DFT results

spinel CdGa$_{2}$O$_{4}$, In replacing Ga (InGa), substituted fraction x = 1/8 | PBE0@PBE | calculated max. energy gap near E$_{F}$: 3.579 eV | calculated ε(lowest unoccupied) − ε(highest occupied): 3.579 eV [experiment: undoped CdGa2O4 (Fd-3m): band gap = 3.5 eV (powder, diffuse reflectance)]
Ga5P4As (space group Cm) | DFT (PBE) | hole effective mass (harmonic mean over directions): 0.171 mₑ
HfTe$_{2}$ (space group P$\bar{3}$m1, No. 164), isolated sheet, 5L | DFT (r2SCAN) | WF: 4.9 eV
TiSnSi$_{2}$O$_{8}$ (space group P3m1, No. 156) | DFT (r2SCAN) | mean atomic volume: 21 A^3/atom
VNbC$_{2}$(11$\bar{2}$0) surface (space group P$\bar{6}$m2, No. 187), film thickness 8.8 Å | DFT (r2SCAN) | surface energy σ: 2.5 J/m2
L12 Cu$_{3}$Au, neutral H in an interstitial position (H$_{i}$), 32-atom supercell, Cu-rich conditions | DFT (r2SCAN) | formation energy: 0.3 eV
Hf$_{3}$ZrTi$_{2}$C$_{3}$N$_{3}$ (space group P31m, No. 157) | PET-OMAD-S (machine-learned potential) | bulk modulus B$_{0}$: 228 GPa
HfTa$_{2}$NbO$_{8}$(010) surface (space group Imm2, No. 44), film thickness 10.5 Å | DFT (PBEsol) | WF: 3.5 eV
InAlAsSb(11$\bar{2}$0) surface (space group P3m1, No. 156), film thickness 4.3 Å | DFT (LDA) | average nearest-neighbor distance: 2.495 Å | z$_{max}$ − z$_{min}$ of the slab's atomic positions: 3.128 Å | smallest interatomic separation: 2.392 Å
TiSi$_{3}$C$_{4}$(11$\bar{2}$0) surface (space group P3m1, No. 156), film thickness 6.3 Å | hybrid DFT (HSE06) | calculated smallest valence-to-conduction band gap at the same k-point: 1.954 eV
Y$_{2}$Sc$_{3}$AlN$_{6}$(010) surface (space group C2/m, No. 12), film thickness 14.6 Å | DFT (PBE) | ionization potential: 2.9 eV
CdHgS$_{2}$ (space group P3m1, No. 156) | DFT (PBE) | formation energy from the elements: -0.4 eV per atom
Si-I | DFT (PBEsol) | mean atomic volume: 20 A^3/atom [experiment: volume = 20.02 Å³/atom (diffraction)]
LiAlS2 (space group R3m), (11-20) surface, 5.6 Å film | SevenNet-0 (machine-learned potential) | surface energy σ: 0.4 J/m2
Au3Li2Rb (space group P-3m1) | DFT (PBE) | ρ$_{calc}$: 8.038 g/cm^3 | average nearest-neighbor distance: 2.799 Å | unit-cell parameter a: 4.522 Å | lattice parameter c: 8.054 Å | average distance d$_{avg}$ from Rb to the 8 nearest atoms: 3.696 Å | average distance d$_{avg}$ from Li to the 8 nearest atoms: 2.795 Å
Re3MoO12 (space group Cmmm), H substituting for O (site 5 of 7), 4.17% H | DFT (LDA) | unit-cell parameter a: 7.504 Å | lattice constant b: 15.01 Å | lattice parameter c: 3.748 Å | average distance from the dopant site to its 2 nearest neighbors: 1.896 Å | relative change in volume per atom: -0.274 %